First-principles data

With rev-vdW-DF2, we obtain for the molybdenum rhenium sulfide MoReS₄ (P2₁/m, monoclinic) (4 GPa) a cell volume per atom of 17 Å³ per atom.
Calculations on NbTi₂SSe₅ (P3m1, trigonal) with rev-vdW-DF2 yield a cell volume per atom of 21 Å³ per atom.
Calculations on rocksalt PbTe (Fm3̄m, cubic) with r2SCAN yield a cell volume per atom of 35 Å³ per atom. Experiment gives it a volume of 33.61 Å³/atom (298 K, diffraction).
Calculations on URuAl5 (P4/mmm) with GAM (remark: not the ground state; doubtful) yield a cell volume per atom of 18 Å³ per atom.
With PBEsol, we obtain for Hf3Au (P4/mmm) a cell volume per atom of 20 Å³ per atom.
Calculations on the indium gallium antimonide InGa₆Sb₇ (R3m, rhombohedral) with r2SCAN yield a cell volume per atom of 30 Å³ per atom.
With r2SCAN+rVV10, we obtain for the V-Rh compound VRh₇ (P6̄m2, hexagonal) a cell volume per atom of 13 Å³ per atom.
With PBE0, we obtain for the magnesium lead tin sulfide MgPbSnS₃ (P3m1, trigonal) a cell volume per atom of 23 Å³ per atom.
Calculations on Ta2WVTe8 (P3m1) (+0.8% biaxial strain in the (0001) plane) with rev-vdW-DF2 yield a cell volume per atom of 26 Å³ per atom.
Calculations on the W-Cu compound WCu₃ (Immm, orthorhombic) with PET-OMat-S (machine-learned potential) yield a cell volume per atom of 13 Å³ per atom.
Calculations on ordered Mg₀.₁Hg₀.₁Zn₀.₈Se₀.₆Te₀.₄ (C2, monoclinic) with HSE06 yield a cell volume per atom of 26 Å³ per atom.
Calculations on L10-ordered FeAu with r2SCAN+rVV10 yield a cell volume per atom of 15 Å³ per atom.
Calculations on the cobalt palladium platinum telluride CoPd₂PtTe₆ (R3̄, rhombohedral) (0.5 GPa) with SOGGA yield a cell volume per atom of 22 Å³ per atom.
Calculations on the W-Pt-Rh compound W₆PtRh (P4/mmm, tetragonal) with r2SCAN yield a cell volume per atom of 16 Å³ per atom.
With r2SCAN+rVV10, we obtain for the yttrium selenide Y₃Se₄ (R3̄m, rhombohedral) a cell volume per atom of 27 Å³ per atom.
Calculations on the Gd-Cd compound Gd₃Cd₇ (Cmmm, orthorhombic) with MACE-MPA-0 (machine-learned potential) yield a cell volume per atom of 25 Å³ per atom.
With PBEsol, we obtain for YPtSiGe (Amm2, orthorhombic) a cell volume per atom of 18 Å³ per atom.
With r2SCAN, we obtain for Rh2Pd7 (Fmmm) (remark: doubtful) a cell volume per atom of 15 Å³ per atom.
Calculations on the barium ruthenium germanide BaRu₂Ge₂ (Fddd, orthorhombic) (+1.5% isotropic strain within the (010) plane) with PBEsol yield a cell volume per atom of 21 Å³ per atom.
With BEEF-vdW, we obtain for the neodymium nickel aluminum silicide Nd₂Ni₄AlSi₃ (P4̄m2, tetragonal) a cell volume per atom of 16 Å³ per atom.
Calculations on SeS₂ (Pa3̄, cubic) with r2SCAN+D3(BJ) yield a cell volume per atom of 20 Å³ per atom.
With rVV10, we obtain for C₂₂H₁₇N (C2, monoclinic) a cell volume per atom of 9 Å³ per atom. As measured, C22H17N (C2) has a volume of 9.67 Å³/atom (133 K, diffraction).
With MEAM (force field), we obtain for the Mn-Co compound MnCo (Pm3̄m, cubic) (uniaxial strain ∥ [001]: +4.5%) a cell volume per atom of 11 Å³ per atom.
Calculations on K₂SrZn₂Se₃S (P1̄, triclinic) with r2SCAN yield a cell volume per atom of 28 Å³ per atom.
Calculations on Cu2TiN2 (P-3m1) with GAM yield a cell volume per atom of 11 Å³ per atom.
With PBEsol, we obtain for In₃Ga₄P₃Sb₄ (R3m, rhombohedral) (4 GPa) a cell volume per atom of 26 Å³ per atom.
With EAM (force field), we obtain for the Pt-Pd-Ni compound Pt₂Pd₃Ni₃ (Pmmm, orthorhombic) a cell volume per atom of 13 Å³ per atom.
Calculations on Ta2TiSiC4 (P3m1) with HSE06 yield a cell volume per atom of 13 Å³ per atom.
With PBEsol, we obtain for the Ni-Cu-In compound Ni₂CuIn₅ (Imm2, orthorhombic) a cell volume per atom of 19 Å³ per atom.
With PET-MAD-S 1.6 (machine-learned potential), we obtain for the titanium lead oxide Ti₆Pb₂O (P3̄m1, trigonal) a cell volume per atom of 17 Å³ per atom.
Calculations on Pb₅MgSe₃Te₃ (P3m1, trigonal) (-4.5% isotropic strain within the (112̄0) plane) with PBEsol yield a cell volume per atom of 28 Å³ per atom.
Calculations on the Ta-Mn-Ni compound TaMnNi₂ (P4/mmm, tetragonal) with r2SCAN yield a cell volume per atom of 12 Å³ per atom.